Ba2Si (Fm-3m) was studied in BLYP+D3(BJ), where its elastic tensor component C44 equals 4.70 GPa, its ν (Hill average) equals 0.336, its polycrystalline longitudinal sound velocity equals 3.056 km s⁻¹, its polycrystalline shear wave velocity equals 1.520 km s⁻¹ and its Debye characteristic temperature from elastic data equals 146.3 K. Ga6SbAs5 (P3m1) was studied in GFN1-xTB (tight binding), where its elastic tensor component C44 equals 21.77 GPa, its ν (Hill average) equals 0.334, its H_V (empirical estimate) equals 3.174 GPa, its polycrystalline longitudinal sound velocity equals 4.072 km s⁻¹, its polycrystalline shear wave velocity equals 2.034 km s⁻¹ and its Debye characteristic temperature from elastic data equals 232.6 K. Within SevenNet-0 (machine-learned potential), CoNi2Ge6 (P-3m1) is found to have an elastic tensor component C44 of 17.27 GPa. CsCl-type RhAl was studied in r2SCAN, where its elastic tensor component C44 equals 122.5 GPa, its ν (Hill average) equals 0.289, its polycrystalline longitudinal sound velocity equals 6.626 km s⁻¹, its polycrystalline shear wave velocity equals 3.611 km s⁻¹ and its Debye characteristic temperature from elastic data equals 507.5 K. AgNiCu2 (R-3m) was studied in EAM (force field), where its elastic tensor component C44 equals 27.21 GPa, its ν (Hill average) equals 0.382, its polycrystalline longitudinal sound velocity equals 4.108 km s⁻¹, its polycrystalline shear wave velocity equals 1.794 km s⁻¹ and its Debye characteristic temperature from elastic data equals 254.2 K. InAlPSb (P-4m2) was studied in MACE-MPA-0 (machine-learned potential), where its elastic tensor component C44 equals 34.80 GPa, its ν (Hill average) equals 0.307, its H_V (empirical estimate) equals 3.877 GPa, its polycrystalline longitudinal sound velocity equals 4.573 km s⁻¹, its polycrystalline shear wave velocity equals 2.413 km s⁻¹ and its Debye characteristic temperature from elastic data equals 265.4 K. Experimentally, TeO2 (tetragonal, P41212) has a Poisson's ratio of 0.303 (293 K, Hill average from single-crystal constants, ultrasonic pulse). rutile TeO2 was studied in r²SCAN+D3(BJ), where its elastic tensor component C44 equals 47.85 GPa and its ν (Hill average) equals 0.365. Within PET-OMat-S (machine-learned potential), MgCd3 (P-6m2) is found to have an elastic tensor component C44 of 7.78 GPa, a ν (Hill average) of 0.409, a polycrystalline longitudinal sound velocity of 2.660 km s⁻¹, a polycrystalline shear wave velocity of 1.042 km s⁻¹ and a Debye characteristic temperature from elastic data of 124.9 K. Within PET-OMat-S (machine-learned potential), SnSi2C3 (P63mc) is found to have an elastic tensor component C44 of 108.5 GPa, a ν (Hill average) of 0.201, a H_V (empirical estimate) of 19.09 GPa, a polycrystalline longitudinal sound velocity of 8.464 km s⁻¹, a polycrystalline shear wave velocity of 5.181 km s⁻¹ and a Debye characteristic temperature from elastic data of 735.9 K. Within PET-MAD-S 1.6 (machine-learned potential), GaAl2Sb3 (I-4m2) is found to have an elastic tensor component C44 of 35.17 GPa. Within MACE-MPA-0 (machine-learned potential), HgZnS2 (P3m1) is found to have an elastic tensor component C44 of 18.43 GPa. Within SevenNet-0 (machine-learned potential), Ge11Sn (P3m1) is found to have an elastic tensor component C44 of 9.39 GPa. As measured, Au (Fm-3m) has a C44 of 42.1 GPa (cubic, single crystal), a Poisson's ratio of 0.42 (fcc), a longitudinal speed of sound of 3.24 km/s (polycrystal, 295 K), a transverse speed of sound of 1200 m/s, or 1.2 km/s (293 K, hard drawn) and a Debye temperature of 170 K (approximate). Within revPBE, Au is found to have an elastic tensor component C44 of 23.34 GPa, a ν (Hill average) of 0.437, a polycrystalline longitudinal sound velocity of 2.883 km s⁻¹, a polycrystalline shear wave velocity of 0.964 km s⁻¹ and a Debye characteristic temperature from elastic data of 123.8 K. Cu2CoSiTe4 (I-42m) was studied in PET-OMat-S (machine-learned potential) (remark: not the ground state), where its elastic tensor component C44 equals 24.03 GPa, its ν (Hill average) equals 0.339, its polycrystalline longitudinal sound velocity equals 3.572 km s⁻¹, its polycrystalline shear wave velocity equals 1.762 km s⁻¹ and its Debye characteristic temperature from elastic data equals 198.0 K. Within PET-OMat-S (machine-learned potential), Ru2CoNiSi8 (P4mm) is found to have an elastic tensor component C44 of 68.31 GPa. Within PET-MAD-S 1.6+D3(BJ) (machine-learned potential), ZnInAlS4 (I-4) is found to have an elastic tensor component C44 of 34.57 GPa, a ν (Hill average) of 0.272, a polycrystalline longitudinal sound velocity of 4.768 km s⁻¹, a polycrystalline shear wave velocity of 2.667 km s⁻¹ and a Debye characteristic temperature from elastic data of 315.8 K. Within SevenNet-l3i5 (machine-learned potential), Zn2ZrGeO6 (R3) is found to have an elastic tensor component C44 of 73.69 GPa. Ti6GaAs (P-6m2) was studied in SevenNet-l3i5 (machine-learned potential), where its elastic tensor component C44 equals 34.36 GPa. Ga2TeSe (R3m) was studied in PET-OMat-S+D3(BJ) (machine-learned potential), where its elastic tensor component C44 equals 9.31 GPa and its ν (Hill average) equals 0.258. HfSnGe2O8 (I-4) was studied in MACE-MPA-0+D3(BJ) (machine-learned potential), where its elastic tensor component C44 equals 54.91 GPa, its ν (Hill average) equals 0.333, its polycrystalline longitudinal sound velocity equals 6.431 km s⁻¹, its polycrystalline shear wave velocity equals 3.217 km s⁻¹ and its Debye characteristic temperature from elastic data equals 491.3 K. When CoAl (Pm-3m) is measured, the Debye temperature is 630 K (calorimetric, adiabatic low-temperature calorimetry). B2 CoAl was studied in LDA, where its elastic tensor component C44 equals 161.7 GPa, its ν (Hill average) equals 0.247, its polycrystalline longitudinal sound velocity equals 7.557 km s⁻¹, its polycrystalline shear wave velocity equals 4.381 km s⁻¹ and its Debye characteristic temperature from elastic data equals 654.1 K. LaNdH6 (R-3m) was studied in PET-OMat-S (machine-learned potential), where its elastic tensor component C44 equals 28.67 GPa. Be12Ta (I4/mmm) was studied in PET-OMat-S (machine-learned potential), where its elastic tensor component C44 equals 149.6 GPa. Pb3Ge7 (R3m) was studied in PET-OMAD-S (machine-learned potential), where its elastic tensor component C44 equals 17.64 GPa, its ν (Hill average) equals 0.315, its polycrystalline longitudinal sound velocity equals 3.321 km s⁻¹, its polycrystalline shear wave velocity equals 1.727 km s⁻¹ and its Debye characteristic temperature from elastic data equals 189.3 K.